At the DFT (r2SCAN) level, FeB-type ZrGe shows a C44 of 49.0 GPa, a C55 of 77.9 GPa and a C66 of 128 GPa.
According to r²SCAN+rVV10, tetragonal La5Sb2AsN [P4/mmm] has a resistivity × MFP, worst axis of 66.8 ×10⁻¹⁶ Ω m².
At the r²SCAN+rVV10 level, tetragonal CaFeB [P4/nmm] shows a bare intraband plasma frequency ħω_p of 2.74 eV, a minimum principal-axis bare plasma energy ħω_p,min of 1.34 eV, a lowest-energy plasmon of 11.00 eV, an opaque-surface solar absorptance α_sol of 54 %, a T_vis of a 10 nm film of 47 % and a width of the photon-energy range with hyperbolic dispersion of 0.00 eV.
At the DFT (r2SCAN) level, Hf4AuInN2 [P-6m2] shows a DOS at the Fermi level of 0.31 per eV per atom.
According to DFT (r2SCAN), LiBH4 [Pnma] has a K_0 of 15 GPa. When it is measured, the bulk modulus is 14.5 GPa.
According to r²SCAN+rVV10, rhombohedral Na3PdBr6 [R-3] has a partial DOS of Pd 4d states at E_F per eV and Pd atom of 1.72 and a partial DOS of Br 4p states at E_F per eV and Br atom of 0.60.
At the r²SCAN+rVV10 level, tetragonal BaSc2P2 [I4/mmm] shows a CIELAB lightness of 60, an a* of -1, a CIELAB b* (+ yellow, − blue) of -5 and a C* value in CIELAB color space of 5.
According to DFT (r2SCAN), Y2Co3Al9 [C2/c] has a resistivity × MFP, worst axis of 37.9 ×10⁻¹⁶ Ω m².
At the DFT (r2SCAN) level, monoclinic Ti2Pt3Cu4 [C2/m] shows an average Bader charge of Ti of 1.58 e, an average Bader charge of Pt of -1.01 e and an average Bader charge of Cu of -0.03 e.
At the DFT (r2SCAN) level, tetragonal LaNiRhSn2 [P4/nmm] shows a shear modulus of elasticity of 47.4 GPa, a modulus of elasticity in tension of 124 GPa, a Poisson's ratio of 0.31, a theoretical density of 8.56 g/cm3, an inverse volume compressibility of 110 GPa and a universal anisotropy of 0.24.
According to DFT (r2SCAN), cubic NiAl12 [Im-3] has a DOS at the Fermi level of 0.43 per eV per atom.
According to r²SCAN+rVV10, PbBi2Se4 [R-3m] has a density of states effective mass for electrons of 0.24 m_0, an effective DOS N_c (T = 300 K) of 2.9e+18 per cm³, an energy separation to the next conduction band of 0.79 eV, a hole eff. mass of 0.38 m_0, a valence-band density-of-states effective mass of 0.37 m_0 and a 300 K effective density of valence-band states N_V of 5.7e+18 per cm³.
At the DFT (r2SCAN) level, orthorhombic C6H8Cl2F3N3 [Cmcm] shows a r2SCAN E_g w/o SOC of 2.87 eV.
According to DFT (r2SCAN), Fe5Ni6Ga [Immm] has a formation energy from the elements of -0.14 eV atom⁻¹.
According to DFT (r2SCAN), CuP3O9 [P212121] has a formation energy from the elements of -1.91 eV atom⁻¹.
At the r²SCAN+U level, rhombohedral LiCr2TaO6 [R3] shows a m_e* of 3.20 m_0.
According to r²SCAN+rVV10, Sr2CeHgS5 [Cmc21] has an energy above the hull (EAH) of 29 meV/atom, a cohesive energy (E_coh) of 4.53 eV atom⁻¹, a theoretical density of 5.07 g/cm3 and a ΔE_f with SOC of -1.831 eV atom⁻¹.
According to r²SCAN shifted to the HSE06 gap, PbZnVO4(OH) [Pnma] has a direct absorption onset at α = 1 μm⁻¹ of 4.14 eV, a theoretical absorption edge offset above E_g of 0.02 eV, a direct absorption onset at α = 10 μm⁻¹ of 4.29 eV, an α_dir(589 nm) of 0.00 per μm and an ideal solar cell efficiency for a 0.5 μm thick absorber with direct absorption only of 0.0 %.
At the DFT (r2SCAN) level, hexagonal Zr3Fe3CuGe2 [P-62m] shows a resistivity × MFP, worst axis of 37.1 ×10⁻¹⁶ Ω m² and a current spin polarization of 47 %.
At the DFT (r2SCAN) level, orthorhombic RbPuSbO6 [Imma] shows an electron mass parallel to the b-axis of 1.8 m_0, an a-axis electron effective mass of 1.8 m_0 and an effective electron mass in the c direction of 2.1 m_0.
According to hybrid DFT (HSE06), monoclinic SrGeIrO5 [C2/c] has a largest sphere-integrated Ir moment magnitude of 0.11 Bohr magnetons.
According to DFT (r2SCAN), Nb7V [I4/mmm] has a first-neighbor distance r(Nb–Nb) of 2.83 angstrom and a Nb–V nearest-neighbor distance of 2.83 angstrom.
According to DFT (r2SCAN), the Mössbauer hyperfine parameters of 99Ru in tetragonal Ru2NbSn [I4/mmm] has a Ru IS vs. Ru metal of -0.49 mm/s, a Ru Mössbauer quadrupole coupling constant e²qQ of -0.02 mm/s, an electric field gradient V_zz at Ru of -0.27 ×10²¹ V/m² and an electric field gradient asymmetry η at the ruthenium nucleus of 0.00.
At the DFT (r2SCAN) level, cubic La3Pd4Al4 [I-43m] shows a Pd–Al nearest-neighbor distance of 2.46 angstrom and a La–Pd nearest-neighbor distance of 3.21 angstrom.
According to hybrid DFT (HSE06), triclinic C6H14Cl2N2O2Zn [P-1] has a theoretical direct band gap of 5.90 eV and a theoretical energy gap including spin-orbit interaction of 5.85 eV.
According to DFT (r2SCAN), cubic Li2PtAl [F-43m] has a CIELAB lightness of 90, an a* of 1, a CIELAB b* (+ yellow, − blue) of 7 and a C* value in CIELAB color space of 7.
According to DFT (r2SCAN), Y6Ge2TeS3 [C2/m] has an interband ε_2 averaged over 800–2500 nm of 8.3.
At the r²SCAN+rVV10 level, monoclinic RbFeZrSe3 [P21/m] shows an average Bader volume of Rb of 27.3 Å^3, an average Bader volume of Fe of 13.5 Å^3, an average Bader volume of Zr of 13.7 Å^3 and an average Bader volume of Se of 32.9 Å^3.
At the r²SCAN+rVV10 level, Ag3Te2 [P-421m] shows a resistivity × MFP, worst axis of 24.3 ×10⁻¹⁶ Ω m².
According to DFT (r2SCAN), orthorhombic MgPtSn2 [Cmcm] has a V/N of 21.4 A^3/atom.
At the DFT (r2SCAN) level, Ruddlesden-Popper Ca4Ti3O10 shows a m_e* of 0.96 m_0.
According to DFT (r2SCAN), orthorhombic V2Ga [Pnma] has an electric field gradient V_zz at Ga of 3.21 ×10²¹ V/m², an electric field gradient asymmetry η at the gallium nucleus of 0.98, a modulus of the gallium nuclear quadrupole coupling e²Qq/h of 13.3 MHz and a maximum gallium nuclear quadrupole resonance (NQR) frequency of 7.63 MHz.